Simulation summary

Au$_2$CuBi (space group Fm$\bar{3}$m) by WC → volume 18.8 Å³/atom
ordered ZrSe$_{0.5}$S$_{0.5}$ (space group Aem2) by GGA-PBEsol → volume 18.5 Å³/atom
rock-salt GaTe (space group Fm$\bar{3}$m), -0.75% uniaxial deformation along [001] by r²SCAN → volume 25.1 Å³/atom; vs measured: unstrained GaTe (C2/m): volume = 29.94 Å³/atom (diffraction)
SrO (space group P6$_3$/mmc), +1% equibiaxial strain in (11$\bar{2}$0) by HSE → volume 17.2 Å³/atom; vs measured: unstrained SrO (Fm-3m): volume = 17.01 Å³/atom (diffraction)